| Crystal | Symmetry | System | Theory | Remark | Result | experimental value |
|---|---|---|---|---|---|---|
| orthorhombic strontium scandate (SrSc2O4) | Cmcm | point defect Bi_Sc, substitution level 1/12 | DFT-HSE06 | - | calculated largest spacing between adjacent energy levels near the Fermi level 3.392 eV; calculated E_LUMO − E_HOMO 3.392 eV | - |
| tetragonal ordered PbSe0.375Te0.625 | P-4m2 | - | DFT-HSE06 | - | calculated largest spacing between adjacent energy levels near the Fermi level 0.750 eV; calculated E_LUMO − E_HOMO 0.750 eV | - |
| triclinic ordered Pb4SnSe2.5Te2.5 | P1 | point defect Cl_Te (site 2 of 5), substitution level 1/10 | DFT-HSE06 | - | calculated largest spacing between adjacent energy levels near the Fermi level 0.412 eV; calculated E_LUMO − E_HOMO 0.000 eV | - |
| CsIO3 | Pmn21 | Ti substituting for I, 1 in 6 | DFT (LDA) | doubtful | calculated largest spacing between adjacent energy levels near the Fermi level 1.787 eV | undoped CsIO3 (R3m): band gap 4.2 eV (powder) |
| monoclinic Li2MnBr5 | Cm | point defect Cd_Mn, substitution level 1/4 | HSE12 | - | calculated largest spacing between adjacent energy levels near the Fermi level 1.688 eV; calculated E_LUMO − E_HOMO 0.924 eV; total spin magnetic moment of the cell 3 μ_B; highest spin moment of any atom 4.086 μ_B | - |
| tetragonal Ba2LaNbO6 | I4/m | - | DD-RSH-CAM | - | calculated largest spacing between adjacent energy levels near the Fermi level 5.784 eV; calculated E_LUMO − E_HOMO 5.784 eV | - |
| beta-zinc diphosphide | - | - | AM05 | - | calculated largest spacing between adjacent energy levels near the Fermi level 0.708 eV; calculated E_LUMO − E_HOMO 0.708 eV | band gap 1.6 eV (beta, monoclinic, exciton optical spectroscopy) |
| trigonal ordered Sn0.5Ge0.5Se0.5Te0.5 | P3m1 | - | DFT-HSE06 | - | calculated largest spacing between adjacent energy levels near the Fermi level 0.557 eV; calculated E_LUMO − E_HOMO 0.557 eV | - |
| wurtzite cadmium selenide | P6_3mc | point defect Cr_Cd, substitution level 1/18 | DD-RSH-CAM | doubtful | calculated largest spacing between adjacent energy levels near the Fermi level 1.786 eV; calculated E_LUMO − E_HOMO 1.786 eV | undoped CdSe (hexagonal, P63mc): band gap 1.8 eV |
| wurtz-stannite Ag2CdSiS4 | - | point defect Ge_Si, substitution level 1/4 | EV93 | - | calculated largest spacing between adjacent energy levels near the Fermi level 1.585 eV; calculated E_LUMO − E_HOMO 1.585 eV | undoped Ag2CdSiS4 (Pmn21): band gap 2.56 eV (powder, diffuse reflectance) |
| monoclinic ordered In0.5Ga0.125Al0.375P | Pm | - | DFT-HSE06 | - | calculated largest spacing between adjacent energy levels near the Fermi level 1.907 eV; calculated E_LUMO − E_HOMO 1.907 eV | - |
| SrCaMnO4 | I4mm | neutral Ca-on-Mn antisite, 28-atom cell | DD-r2SCANH | - | calculated largest spacing between adjacent energy levels near the Fermi level 1.316 eV; calculated E_LUMO − E_HOMO 0.443 eV; total spin magnetic moment of the cell 1 μ_B; highest spin moment of any atom 2.629 μ_B | - |